First-principles data

PBE0 gives K2Cd2Ge2O7 in C2221 a calculated band gap of 4.6 eV.

HSE06 gives Mg₃IrO₆ in R3̄ a calculated band gap of 1.9 eV.

r2SCAN gives MoPt₄ in Immm a calculated band gap of 0.0 eV.

G0W0 with spin-orbit coupling gives gallium arsenide a calculated band gap of 1.5 eV. Experiment gives it a band gap of 1.42 eV (296 K, photoluminescence peak).

DD-RSH-CAM with spin-orbit coupling gives Bi3SbO7 in Cmcm a calculated band gap of 3.1 eV. In the lab, Bi3SbO7 (P-1) shows a band gap of 2.71 eV (powder, UV-vis diffuse reflectance).

G0W0 with spin-orbit coupling gives magnesium telluride in F4̄3m a calculated band gap of 3.9 eV. Measurements on it find a band gap of 3.5 eV (quoted in the Experimental column of Table 1).

HSE06 predicts that CsPrMnTe₃ in Cmcm (remark: 4f levels left out) has a calculated band gap of 2.1 eV.

TASK gives AgHg₂InS₄ in Pmn2₁ a calculated band gap of 1.0 eV.